Tl4Mo5O17 (P-1): calculated and measured properties

### Volume
| source | value | notes |
|---|---|---|
| expt. | 16.20 Å³/atom | diffraction |
| r2SCAN | 16.42 Å³/atom | calculated |